Calculated properties

Within r2SCANh, AlCuTeS [Cc, no. 9] is found to have a theoretical band gap of 2.5 eV. Within HSE06, SnPbTe₂ [R3̄m, no. 166] is found to have a theoretical least direct gap of 0.67 eV. Within optB86b-vdW, NbMoSe4 [Cm] is found to have a volume of 21 Å³/atom. ZnCdMg₁₄O₁₆ [I4/mmm, no. 139] was studied in HSE06, where its theoretical band gap with spin-orbit coupling equals 4.76 eV, its density equals 4.19 g/cm³ and its energy above competing phases equals 34 meV/atom. In₂Na₂GeS₆ [Cc, no. 9] was studied in r2SCAN+rVV10, where its shear modulus equals 11 GPa and its Young's modulus equals 28 GPa. The (120) surface of Fe₄ScSi₂ [Pnnm, no. 58] was studied in r2SCAN, where its surface energy equals 2.2 J/m2. Within Meep, on PBEsol, Pt₂Nb [Immm, no. 71] (gap: HSE06, wavelength: 365, period: 100, width: 30, height: 150) is found to have a wire-grid extinction ratio at 365 nm of 42.0 dB and a wire-grid transmittance at 365 nm of 65 %. GaInPt₂ [Pmmn, no. 59] was studied in r2SCAN, where its volume equals 18 Å³/atom. Within r2SCAN+rVV10, MgCuAgSiTe₄ [I4̄, no. 82] is found to have a bulk modulus of 51 GPa. BaBS₃ [Pnnm, no. 58] was studied in r2SCAN+rVV10, where its density equals 2.86 g/cm³, its energy above competing phases equals 105 meV/atom and its cohesive energy equals 4.77 eV/atom. Within G0W0@r2SCAN, orthorhombic indium monosulfide (start: r²SCAN) is found to have a least direct gap by G0W0 from r2SCAN of 2.52 eV and an excess of the least direct gap over the band gap by G0W0 from r2SCAN of 0.57 eV. In experiments on it, the smallest direct gap is 2.44 eV (single crystal, 300 K, optical measurements). Within r2SCAN, Sc₂Se₂S [Fddd, no. 70] is found to have a net magnetic moment of 0.0 μB/atom. Within r2SCAN, ErTl [Pm-3m] is found to have a coherence length without defects in r2SCAN of 3224 nm, a London penetration depth without defects in r2SCAN of 49 nm, a product of λ and the phonons' mean square energy in r2SCAN of 30 meV² and a logarithmic mean energy of the phonons that couple in r2SCAN of 7.0 meV. half-Heusler CoNbSb [F4̄3m, no. 216] was studied in r2SCAN, where its ratio of the second-greatest to the greatest of the three principal plasma energies equals 1, its share of sunlight that a flat surface absorbs equals 53 %, its transmittance of daylight through a film 200 nm thick equals 0.00 %, its plasmonic quality −ε1/ε2 at 555 nm equals 0.00, its reflectance at 555 nm equals 58 % and its contrast of the reflectance between polarisations at 555 nm equals 0 points. V₂LuO₆ [P1̄, no. 2] was studied in HSE06, on the structure from r2SCAN+U, of the electrons alone, at long wavelengths, where its birefringence equals 0.218 and its refractive index equals 2.209. Within r2SCAN+rVV10, MgCaGeO₄ olivine is found to have a bulk modulus of 108 GPa. The (103) surface of Ni₂SrSb₂ [I4/mmm, no. 139] (spin-paired calculation) was studied in r2SCAN, where its work function equals 3.9 eV. Within r2SCAN, GaNi₄Y₂Si₃ [P4̄m2, no. 115] is found to have a least Grüneisen parameter of a zone-centre line above 50 cm⁻¹ of 1.39, a highest zone-centre line's Grüneisen parameter of 2.08, a highest zone-centre line's slope with pressure of 5.17 cm⁻¹ per GPa, a highest vibration at Γ, without the longitudinal shift of 360 cm⁻¹, a highest Raman-active line's slope with pressure of 5.17 cm⁻¹ per GPa and a bulk modulus under hydrostatic pressure of 145 GPa. Within r2SCAN, the (010) surface of Sn₃Hg₃Th₂ [Pmmm, no. 47] is found to have a surface energy of 0.8 J/m2. calcium-ferrite-type CaCr₂O₄ was studied in HSE06, where its theoretical band gap equals 4.7 eV. Within r2SCAN+rVV10, the (11-1) surface of Bi3SbTe2 [C2/c] is found to have a surface energy of 0.3 J/m2. Within r2SCAN, the (102) surface of Sc4Pt3Al16 [P4/mmm] is found to have a surface energy of 1.4 J/m2. Within r2SCAN, ZnIn5S8 [F-43m] is found to have a phonon-limited resistivity at 300 K along the best direction in r2SCAN, with any correction for spin-orbit coupling of 72.28 μΩ cm. ZnIn2SnP4 [I-42m] was studied in r2SCAN, where its electron-phonon coupling λ with 0.1 holes per atom in r2SCAN equals 0.25, its logarithmic mean energy of the phonons that couple with 0.1 holes per atom in r2SCAN equals 15.6 meV, its superconducting temperature by anisotropic theory with 0.1 holes per atom in r2SCAN equals 0.0 K and its superconducting temperature with 0.1 holes per atom in r2SCAN equals 0.0 K.